Band gap: calculated and measured

### Nb5Ge3 (I4/mcm)
| source | value | notes |
|---|---|---|
| DFT (r2SCAN) | 0.00 eV | calculated |
| optB86b-vdW | 0.00 eV | calculated |
| DFT-LDA | 0.00 eV | calculated |
| LDA (VWN) | 0.00 eV | calculated |
| hybrid DFT (HSE06) | 0.00 eV | calculated |
| PBE+SOC | 0.00 eV | calculated |
| DFT (PBE) | 0.00 eV | calculated |
| DFT (PBEsol) | 0.00 eV | calculated |
| experiment | 0 eV | a metal, no gap |

### InS (Pnnm)
| source | value | notes |
|---|---|---|
| LDA (VWN) | 1.26 eV | calculated |
| PBE0 | 2.91 eV | calculated |
| hybrid DFT (HSE06) | 2.22 eV | calculated |
| GW (G₀W₀@PBE) | 2.29 eV | calculated |
| DFT (r2SCAN) | 1.79 eV | calculated |
| DFT-LDA | 1.35 eV | calculated |
| mBJ | 2.17 eV | calculated |
| RS-DDH | 2.16 eV | calculated |
| experiment | 2.07 eV | orthorhombic, 4.2 K |
| experiment | 2.11 eV | orthorhombic, single crystal, 10 K, optical absorption |
| experiment | 2.07 eV | β, orthorhombic, indirect |
| experiment | 1.9 eV | single crystal, 300 K, optical measurements |

### wurtzstannite Cu2CdGeS4
| source | value | notes |
|---|---|---|
| DFT (PBE) | 0.31 eV | calculated |
| DFT (PBEsol) | 0.43 eV | calculated |
| DFT (r2SCAN) | 0.81 eV | calculated |
| hybrid DFT (HSE06) | 1.68 eV | calculated |
| DFT-LDA | 0.38 eV | calculated |
| PBE0 | 2.39 eV | calculated |
| optB88-vdW | 0.29 eV | calculated |
| vdW-DF2 | 0.00 eV | calculated |
| experiment | 2.04 eV | powder, external quantum efficiency edge |
| experiment | 2.05 eV | orthorhombic wurtzite-like, quoted from earlier experiment |
| experiment | 2.0 eV | wurtz-stannite, 300 K, average or recommended value |

### Sm (R-3m)
| source | value | notes |
|---|---|---|
| DFT (PBE) | 0.00 eV | calculated |
| WC | 0.00 eV | calculated |
| experiment | 0 eV | α, a metal, no gap |

### half-Heusler LiMgP (F-43m)
| source | value | notes |
|---|---|---|
| DFT-LDA | 1.39 eV | calculated |
| DFT (r2SCAN) | 1.90 eV | calculated |
| MS1 | 2.06 eV | calculated |
| SCAN | 1.92 eV | calculated |
| GW (G₀W₀@r2SCAN) | 2.74 eV | calculated |
| DFT (PBEsol) | 1.40 eV | calculated |
| GW (G₀W₀@PBEsol) | 2.36 eV | calculated |
| DD-r2SCANH | 2.63 eV | calculated |
| experiment | 2.3 eV | cubic MgAgAs type (C1b, half-Heusler), powder, 300 K, UV-Vis diffuse reflectance |
| experiment | 2.43 eV | optical gap, taken as a direct gap, at an unstated temperature |

### Ca2SnO4 (Pbam)
| source | value | notes |
|---|---|---|
| DFT (r2SCAN) | 3.52 eV | calculated |
| GW (G₀W₀@HSE06) | 5.25 eV | calculated |
| HSEsol | 4.41 eV | calculated |
| r2SCAN+D3(BJ)-ATM | 3.57 eV | calculated |
| hybrid DFT (HSE06) | 4.50 eV | calculated |
| DFT (PBEsol) | 2.88 eV | calculated |
| TASK | 4.66 eV | calculated |
| TPSSh | 4.04 eV | calculated |
| experiment | 5.05 eV | - |

### U3Si (I4/mcm)
| source | value | notes |
|---|---|---|
| DFT (PBE) | 0.00 eV | calculated |
| DFT-LDA | 0.00 eV | calculated |
| HISS | 0.00 eV | calculated |
| r2SCAN+D3(BJ)-ATM | 0.00 eV | calculated |
| optB88-vdW | 0.00 eV | calculated |
| DFT (PBEsol) | 0.00 eV | calculated |
| hybrid DFT (HSE06) | 0.00 eV | calculated |
| DFT (r2SCAN) | 0.00 eV | calculated |
| experiment | 0 eV | metallic, no gap |

### Pd2Si (P-62m)
| source | value | notes |
|---|---|---|
| DFT-LDA | 0.00 eV | calculated |
| MS1 | 0.00 eV | calculated |
| DFT (PBEsol) | 0.00 eV | calculated |
| hybrid DFT (HSE06) | 0.00 eV | calculated |
| HSEsol | 0.00 eV | calculated |
| DFT (PBE) | 0.00 eV | calculated |
| MS-B86bl | 0.00 eV | calculated |
| DFT (r2SCAN) | 0.00 eV | calculated |
| experiment | 0 eV | a metal, no gap |

### (NH4)2PtI6 (Fm-3m)
| source | value | notes |
|---|---|---|
| r2SCAN+rVV10 | 0.36 eV | calculated |
| hybrid DFT (HSE06) | 0.92 eV | calculated |
| experiment | 1.36 eV | cubic vacancy-ordered double perovskite, UV-vis absorption |

### CsNiI3 (P63/mmc)
| source | value | notes |
|---|---|---|
| r2SCANh | 2.39 eV | calculated |
| r2SCAN+U+rVV10 | 1.80 eV | calculated |
| DFT (PBEsol) | 0.53 eV | calculated |
| DFT (PBE) | 0.72 eV | calculated |
| DFT-LDA | 0.41 eV | calculated |
| r2SCAN+rVV10 | 1.50 eV | calculated |
| hybrid DFT (HSE06) | 2.60 eV | calculated |
| DFT (r2SCAN) | 1.46 eV | calculated |
| experiment | 1.47 eV | optical gap, powder, diffuse reflectance |

### KSb5S8 (Pc)
| source | value | notes |
|---|---|---|
| DFT (PBE) | 1.57 eV | calculated |
| DFT (PBEsol) | 1.32 eV | calculated |
| PBE0 | 3.02 eV | calculated |
| an optimally tuned hybrid with r2SCAN's spin-orbit coupling, on the r2SCAN+rVV10 structure | 2.23 eV | calculated |
| DFT (r2SCAN) | 1.88 eV | calculated |
| hybrid DFT (HSE06) | 2.20 eV | calculated |
| optB86b-vdW | 1.42 eV | calculated |
| mBJ | 1.98 eV | calculated |
| experiment | 1.82 eV | optical gap, crystalline |

### c-ZrO2
| source | value | notes |
|---|---|---|
| PBE0 | 5.74 eV | calculated |
| GW (G₀W₀@PBE) | 4.77 eV | calculated |
| GW (G₀W₀@r2SCAN) | 5.25 eV | calculated |
| GW (G₀W₀@PBEsol) | 4.77 eV | calculated |
| mBJ | 4.51 eV | calculated |
| GW (G₀W₀@LDA) | 4.98 eV | calculated |
| DFT (PBEsol) | 3.33 eV | calculated |
| hybrid DFT (HSE06) | 5.00 eV | calculated |
| experiment | 5.8 eV | cubic fluorite, indirect |
| experiment | 5.7 eV | cubic |
| experiment | 6.1 eV | cubic, direct |